DFT results

[r²SCAN] barium calcium carbonate (space group R-3c): cell volume per atom = 14 A^3/atom [expt.: BaCa(CO3)2 (P21): volume 13.45 Å³/atom (diffraction)]
[r2SCAN+U+rVV10] calcium manganese oxide Ca₂Mn₃O₈ (space group C2/m): cell volume per atom = 11 A^3/atom [expt.: volume 11.53 Å³/atom (diffraction)]
[r²SCAN] PbSeO3 (space group P21/m): ΔEf = -1.1 eV per atom [expt.: formation enthalpy -537.6 kJ/mol (monoclinic, 298 K)]
[r2SCAN+rVV10] cesium telluride Cs₂Te₃ (space group Cmc2₁): total magnetic moment per atom = 0.0 Bohr magnetons per atom
[r2SCAN+rVV10] Nb₂O₂N (space group P-3m1): theoretical density = 6.73 g/cc, cohesive energy Ec = 6.86 eV per atom, Fermi-level density of states = 0.32 per eV per atom
[r2SCAN+U+rVV10] rubidium manganese chloride RbMnCl₄ (space group P2₁/c): ΔEf = -1.6 eV per atom
[r²SCAN] Hf₅Si₃N (space group P6₃/mcm): theoretical density = 11.31 g/cc, energy relative to competing phases = -24 meV/atom, cohesive energy Ec = 6.72 eV per atom, Fermi-level density of states = 0.30 per eV per atom
[r2SCANh] AgPS₃ (space group C2/m): ΔEf = -0.3 eV per atom
[RPBE] beryllium aluminum carbide BeAl₂C₂ (space group Pnma), compare: mixture: GGA-RPBE atomic volume = 10.36 A^3/atom, energy of formation E_f at the RPBE level = -0.074 eV per atom
[r²SCAN] intermetallic Eu₂Pd₄CuAu (space group P4/mmm): cell volume per atom = 18 A^3/atom
[r2SCAN+rVV10] 3R-zirconium(II) chloride: ΔEf = -2.0 eV per atom [expt.: ZrCl2 (phase not stated): formation enthalpy -502 kJ/mol (298.15 K)]
[r²SCAN] K2Si2O5 (space group Cm): cell volume per atom = 15 A^3/atom [expt.: K2Si2O5 (Cc): volume 15.15 Å³/atom (150 K, diffraction)]
[r²SCAN] niobium vanadium boride NbVB₄ (space group P6/mmm): total magnetic moment per atom = 0.0 Bohr magnetons per atom
[r²SCAN] lanthanum boride LaB₉ (space group P-3m1): modulus of rigidity (G) = 112 GPa, Young's modulus = 273 GPa
[constrained RPA (on PBEsol's bands without spin)] ZrNbF6 (space group Fm-3m): partially screened Coulomb interaction U of the frontier d bands (cRPA) = 3.2 eV, Hund's exchange JH of the frontier d bands from constrained RPA = 0.32 eV, frontier d-band interaction-to-bandwidth ratio U/W (cRPA) = 4.87, ion-to-ion electron-transfer cost over the orbitals' spread due to hopping = 5.30
[r²SCAN] Th₆GeSi₂ (space group I4/mcm): theoretical density = 10.20 g/cc, energy relative to competing phases = 11 meV/atom, cohesive energy Ec = 6.01 eV per atom, Fermi-level density of states = 0.58 per eV per atom
[GGA-PBEsol] intermetallic U₂Ru₂Sn (space group P4/mbm): cell volume per atom = 19 A^3/atom
[r2SCAN+U, at the ground state's structure] CaLu₂O₂F₄ (space group P-3m1): estimated 5d level depth (EC − E_5d) of divalent europium = 0.61 eV
[r2SCANh] AgPa(BO₃)₂ (space group R-3): calculated direct gap Eg^dir = 3.65 eV, theoretical density = 6.02 g/cc
[r²SCAN] Nb2Fe3Si (space group P63/mmc): maximum atomic magnetic moment μ_max = 2.28 μ_B, net magnetization = 0.00 T, spin polarization ratio at the Fermi energy (absolute value) = 0.0 %, E(lowest non-FM order) − E(FM) = -23 meV per magnetic atom
[r2SCAN+U] Na3Ni3MnO8 (space group C2/m) (remark: the magnetic order is undecided): total magnetic moment per atom = 0.3 Bohr magnetons per atom
[r²SCAN] intermetallic Ti₅Al₃ (space group I4/mmm): ΔEf = -0.4 eV per atom
[r²SCAN] intermetallic Pr₃Pt₃Bi₄ (space group I-43d): cell volume per atom = 26 A^3/atom
[r²SCAN] KOs2In9 (space group P6/mmm): cell volume per atom = 25 A^3/atom
[r²SCAN] MnFeCo (space group Pnma): total magnetic moment per atom = 2.7 Bohr magnetons per atom
[r2SCAN+rVV10] PbB₂O₃F₂ (space group Pba2): theoretical density = 6.20 g/cc, cohesive energy Ec = 5.86 eV per atom
[r²SCAN] FeOsIr (space group Amm2): total magnetic moment per atom = 0.0 Bohr magnetons per atom
[r²SCAN] TiV4PdSb2 (space group P-4m2): modulus of rigidity (G) = 58 GPa, Young's modulus = 150 GPa
[r²SCAN] beryllium niobium nitride Be₂NbN₃ (space group P6₁22): calculated E_gap = 1.5 eV
[r2SCAN+U] AgMo₃O₆(PO₄)₂ (space group P2₁/m): theoretical density = 4.41 g/cc, energy relative to competing phases = 4 meV/atom
[r²SCAN] Li3Al3O2(CN2)4 (space group P-3m1): theoretical density = 2.64 g/cc, energy relative to competing phases = 96 meV/atom, cohesive energy Ec = 5.52 eV per atom
[HSE] calcium uranium fluoride CaUF₆ (space group Pmma): calculated direct gap Eg^dir = 3.49 eV